Task: estimate the r2SCAN meta-GGA result for TaTiSi₂ (Cmmm) (-2% isotropic strain within the (001) plane).
Answer: theoretical band gap 0.0 eV

Q: What does DFT (PBEsol) give for CaZrPd₂Pb (Cmmm) (under 2 GPa pressure)?
A: The volume is 20 Å³/atom.

Task: estimate the r2SCAN meta-GGA result for RbSbF₆ (R3̄) (with the lattice vectors of RbAsF₆).
Answer: mean electron mass 0.82 m_e

Task: estimate the PET-OMAD-S (machine-learned potential) result for LaAgPb₅ (P4/mmm) (remark: without LO-TO splitting).
Answer: top optical phonon 108 cm-1

Q: What does rev-vdW-DF2 give for WMoSe4 (P-6m2) (+2% biaxial strain in the (0001) plane, other dimensions held)?
A: The lowest optical phonon at the zone centre (negative if imaginary) is 22.11 cm⁻¹.

Task: estimate the HSE06@PBE result for a nanosheet of BiInSe₃ (biaxial in-plane strain ε = -1.6%).
Answer: theoretical smallest direct gap 2.113 eV

Task: estimate the rSCAN result for wurtzite ZnO.
Answer: volume 12 Å³/atom
Measurements on it find a volume of 11.90 Å³/atom (293 K, diffraction).

Task: estimate the r2SCAN meta-GGA result for Ga2PAs (Pmn21) (on the lattice of In2PAs).
Answer: shear modulus (Hill average) 33.60 GPa, Young's modulus (Hill average) 61.03 GPa, Poisson's ratio (Hill average) -0.092, longitudinal speed of sound in a polycrystal 4.059 km/s, transverse speed of sound in a polycrystal 2.988 km/s and elastic Debye temperature 319.2 K

Task: estimate the revPBE result for HfZrTiN₃ (Imm2).
Answer: density of states within about 0.2 eV of the Fermi level 0.378 states/eV per atom

Task: estimate the DFT (PBE) result for MgCd3S2Te2 (P3m1).
Answer: lowest optical phonon at the zone centre (negative if imaginary) 24.81 cm⁻¹

Q: What does AM05 give for L12 AuCu3 (Pm-3m) (+3% uniaxial strain along [001])?
A: The density of states within about 0.2 eV of the Fermi level is 0.292 states/eV per atom, the mean Fermi velocity is 8.601 10⁵ m/s, the energy relative to the unstrained cell is 2.663 meV/atom and the uniaxial stress, positive in tension is 2.636 GPa.

Task: estimate the PET-OMat-S (machine-learned potential) result for IrRhCo₂ (Cm) (under uniaxial strain of +1% in the [010] direction).
Answer: volume 13 Å³/atom

Task: estimate the PET-OMAD-S (machine-learned potential) result for Ti₃CN₂ (C2/c).
Answer: energy of formation -1.7 eV/atom

Q: What does DFT (PBE) give for BaPbTiSnO6 (Ama2)?
A: The volume is 15 Å³/atom.

Task: estimate the DFT-LDA result for ReW2O9 (P-3m1) (-3% uniaxial strain along [11-20]).
Answer: mean transverse strain 1.075 %

Task: estimate the optB88-vdW result for a nanosheet of ScSbSeTe₂ (remark: doubtful).
Answer: electron affinity 5.1 eV

Q: What does PET-OMat-S (machine-learned potential) give for InGa₂P₂As (P3m1)?
A: The shear modulus (Hill average) is 37.38 GPa, the Young's modulus (Hill average) is 93.76 GPa, the elastic constant C11 is 117.9 GPa, the elastic constant C12 is 38.90 GPa, the elastic constant C13 is 31.49 GPa and the elastic constant C33 is 133.1 GPa.

Task: estimate the PET-OMat-S (machine-learned potential) result for VFeCoGe (F4̄3m) (under uniaxial strain of -2.25% in the [111] direction).
Answer: volume 12 Å³/atom

Q: What does DFT (PBEsol) give for K₃CoF₆ (Fm3̄m)?
A: The density of states within about 0.2 eV of the Fermi level is 0.754 states/eV per atom, the spin polarisation near the Fermi level is -99.99 % and the largest spin moment on one atom is 3.107 μB.

Q: What does DFT (PBEsol) give for Hg2SSe (R-3m) (on the lattice of Pb2SSe)?
A: The density of states within about 0.2 eV of the Fermi level is 0.557 states/eV per atom, the mean Fermi velocity is 4.329 10⁵ m/s, the elastic constant C33 is 39.91 GPa and the elastic constant C44 is 2.70 GPa.

Task: estimate the MS2 result for ordered Ga₀.₅Al₀.₅P (P3m1).
Answer: mean electron mass 0.29 m_e

Q: What does DFT (PBE) give for CuZnS₂ (C2/m) (remark: doubtful: it includes the strain energy of another functional's geometry)?
A: The energy of formation is -0.3 eV/atom.

Task: estimate the DFT (PBE) result for LaFeNi₄ (P6̄m2) (+2.4% isotropic strain within the (112̄0) plane).
Answer: net moment 0.6 μB/atom

Task: estimate the GFN1-xTB (tight binding) result for Mo₃ReS₈ (P6̄m2) (remark: doubtful: it relaxed to a cell whose proportions differ from the given one's by over 8%).
Answer: volume 18 Å³/atom